V3B2 (P4/mbm): calculated and measured properties

### Volume
| source | value | notes |
|---|---|---|
| PET-OMAD-S (machine-learned potential) | 9.616 Å³/atom | calculated |
| DFT (PBEsol) | 9.632 Å³/atom | calculated |
| MS1 | 9.831 Å³/atom | calculated |
| SevenNet-l3i5 (machine-learned potential) | 9.905 Å³/atom | calculated |
| SOGGA | 9.587 Å³/atom | calculated |
| DFT (PBE) | 9.877 Å³/atom | calculated |
| HSE06 hybrid DFT | 9.615 Å³/atom | calculated |
| PET-MAD-S 1.6 (machine-learned potential) | 9.803 Å³/atom | calculated |
| AM05 | 9.617 Å³/atom | calculated |
| DFT-LDA | 9.38 Å³/atom | calculated |
| vdW-DF3-opt2 | 9.728 Å³/atom | calculated |
| r2SCAN+SOC | 9.771 Å³/atom | calculated |
| SevenNet-0 (machine-learned potential) | 9.94 Å³/atom | calculated |
| r2SCAN meta-GGA | 9.77 Å³/atom | calculated |
| experiment | 10.02 Å³/atom | diffraction |

### Lattice constant c
| source | value | notes |
|---|---|---|
| r2SCAN meta-GGA | 3.01 Å | calculated |
| DFT (PBEsol) | 2.984 Å | calculated |
| DFT (PBE) | 3.017 Å | calculated |
| experiment | 3.032 Å | - |
| experiment | 3.04 Å | D5a |

### Formation energy
| source | value | notes |
|---|---|---|
| DFT (PBEsol) | -0.776 eV/atom | calculated |
| r2SCAN+D3(BJ)+SOC | -0.819 eV/atom | calculated |
| HSE06 hybrid DFT | -0.891 eV/atom | calculated |
| DFT (PBE) | -0.732 eV/atom | calculated |
| SOGGA | -0.805 eV/atom | calculated |
| r2SCAN+SOC | -0.797 eV/atom | calculated |
| PET-MAD-S 1.6 (machine-learned potential) | -0.782 eV/atom | calculated |
| AM05 | -0.78 eV/atom | calculated |
| PET-OMat-S (machine-learned potential) | -0.713 eV/atom | calculated |
| PET-OMAD-S (machine-learned potential) | -0.772 eV/atom | calculated |
| DFT-LDA | -0.77 eV/atom | calculated |
| SevenNet-0 (machine-learned potential) | -0.736 eV/atom | calculated |
| r2SCAN meta-GGA | -0.796 eV/atom | calculated |
| MS1 | -0.731 eV/atom | calculated |
| experiment | -303.76 kJ/mol, or -0.62965 eV/atom | formation enthalpy, 298 K |
| experiment | -72.6 kcal/mol, or -0.63 eV/atom | formation enthalpy, 298 K |